Calculated properties

CsO2Tl in R3m, rhombohedral
functional: GGA-PBEsol
mean atomic volume: 18.1 Å^3/atom

hexagonal ILiO3, (0001)-plane biaxial strain: +1.6%
functional: r²SCAN
mean atomic volume: 13.7 Å^3/atom
measured: unstrained ILiO3 (P63): volume 13.44 Å³/atom (diffraction)

SrMgLaIn in P4mm
functional: LAK
mean atomic volume: 34.6 Å^3/atom

cubic perovskite O3SiSr
functional: r²SCAN
mean atomic volume: 9.8 Å^3/atom
measured: O3SiSr (C2/c): volume 14.87 Å³/atom (293 K, diffraction)

TiO2 in C2/m
functional: MS0
mean atomic volume: 11.8 Å^3/atom
measured: TiO2 (P42/mnm): volume 10.41 Å³/atom (diffraction)

Nb4Si4TaTi in P4/m, tetragonal
functional: MS2
mean atomic volume: 15.5 Å^3/atom

Cd2GaNaS2Se2 in Fmm2, orthorhombic
functional: r²SCAN+D3(BJ)
mean atomic volume: 25.4 Å^3/atom

CdHg3Se4 in I-42m
functional: Stillinger-Weber (force field)
mean atomic volume: 28.0 Å^3/atom

NaPRb2 in P63/mmc, hexagonal, (0001)-plane biaxial strain: +1.5%
functional: r²SCAN
mean atomic volume: 34.5 Å^3/atom

InGaSSe in P3m1
functional: DFT-LDA
mean atomic volume: 24.2 Å^3/atom

VMoP2 in Pmm2, 1 + 1 superlattice
functional: PET-MAD-S 1.6 (machine-learned potential)
mean atomic volume: 13.8 Å^3/atom

InGaPSb in R3m, +3.6% uniaxial strain along [0001]
functional: WC
mean atomic volume: 28.0 Å^3/atom

Al3InP4 in Pm, monoclinic
functional: PET-OMAD-S (machine-learned potential)
mean atomic volume: 21.6 Å^3/atom

Rh7Ti in Fm-3m, cubic, (001)-plane biaxial strain: +2%
functional: GFN1-xTB (tight binding)
mean atomic volume: 14.5 Å^3/atom

MoPtRuW in Pmmm, orthorhombic
functional: DFT-LDA
mean atomic volume: 14.3 Å^3/atom

CdInGaSe2Te2 in C2
functional: PET-MAD-S 1.6 (machine-learned potential)
mean atomic volume: 31.3 Å^3/atom

Pt3S8Sn in C2/m, monoclinic
functional: optB88-vdW
mean atomic volume: 20.0 Å^3/atom

fluorite-type CoSi2, (001)-plane biaxial strain: +1%
functional: HSE
mean atomic volume: 12.5 Å^3/atom
measured: unstrained CoSi2 (Fm-3m): volume 12.87 Å³/atom (diffraction)

NbPt2Zn in P4/mmm, tetragonal
functional: HSE
mean atomic volume: 15.4 Å^3/atom

Al2Cu2SSeTe2 in C2, monoclinic
functional: r²SCAN
mean atomic volume: 23.5 Å^3/atom

CdLi2O4Ti in I-4, tetragonal
functional: GGA-PBEsol
mean atomic volume: 12.1 Å^3/atom

CLiNS in R3m, rhombohedral
functional: DFT-LDA
mean atomic volume: 18.8 Å^3/atom

F6LiRbTi in P312, trigonal
functional: LAK
mean atomic volume: 15.6 Å^3/atom

4H-CSi, external pressure of 10 GPa
functional: MEAM (force field)
mean atomic volume: 9.9 Å^3/atom
measured: CSi (R3m) at ambient pressure: volume 10.36 Å³/atom (diffraction)